LiICl2 (space group No. 166); DFT (LDA); E_f -0.98 eV/atom
B2 PdMn (space group No. 221); DFT-r2SCAN (remark: not the ground state); magnetization M 2.29 μ_B/atom
PdIr2 (space group No. 139); DFT-PBE; lowest optical phonon frequency at Γ (imaginary shown as negative) 118.5 cm^-1
MgCo2O3 (space group P3m1); LDA+U (remark: not the ground state; doubtful); hole effective mass (harmonic mean over directions) 0.782 m₀
Ti2Zr2CN3 (space group No. 166); DFT (LDA); density of states within about 0.2 eV of the Fermi energy 0.341 states/eV per atom
TiSiO4 (space group No. 65); PBEsol+U; mean atomic volume 9.2 Å3/atom
MoSeS, freestanding sheet; DFT-PBEsol (remark: doubtful); ionization energy 5.32 eV
ordered Mo0.5W0.5S2, freestanding sheet, +1.5% biaxial strain in its plane; DFT-PBEsol; calculated VBM–CBM gap 1.56 eV
B1 CsBr, -4.5% biaxial strain in the (001) plane; PBE+D4 (remark: without LO-TO splitting); highest phonon wavenumber at q = 0 (without LO–TO splitting) 99 cm^-1 [experimental value: unstrained CsBr (Pm-3m): highest zone-centre phonon = 76.39 cm⁻¹ (measured phonon dispersion)]
Al7Au3Lu (space group No. 167), +0.5% uniaxial strain along [11-20]; DFT-r2SCAN; density of states within about 0.4 eV of the Fermi energy 0.178 states/eV per atom; energy relative to the unstrained structure 0.187 meV/atom; axial stress under uniaxial loading (tensile positive) 0.683 GPa
CrMoC2 (space group No. 194), -1% biaxial strain in the (0001) plane; PET-OMat-S (machine-learned potential); energy relative to the unstrained structure 3.817 meV/atom; mean in-plane normal stress in the tension-positive convention -6.541 GPa
NiPt2Ru (space group No. 123), -2.4% uniaxial strain along [110]; SCAN (remark: doubtful); average Fermi velocity 3.084 10⁵ m/s
IrZr2 (space group No. 140), +0.5% biaxial strain in the (001) plane; DFT-r2SCAN; mean atomic volume 20.5 Å3/atom
alpha-GaN; GLLB-SC; calculated minimum direct band gap 3.227 eV [experimental value: band gap = 3.4 eV (hexagonal)]
Nb3ZrHfCN4 (space group No. 44), -2% biaxial strain in the (001) plane; PET-OMAD-S (machine-learned potential); mean atomic volume 10.9 Å3/atom
ordered TiGe0.5Si1.5 (space group No. 5), -4.5% biaxial strain in the (001) plane, other dimensions held; DFT-PBEsol; mean distance to the closest neighbouring atom 2.514 angstrom; minimum first-shell coordination distance d_min of Ti 2.520 angstrom; d_max from Ti to its first coordination shell 2.674 angstrom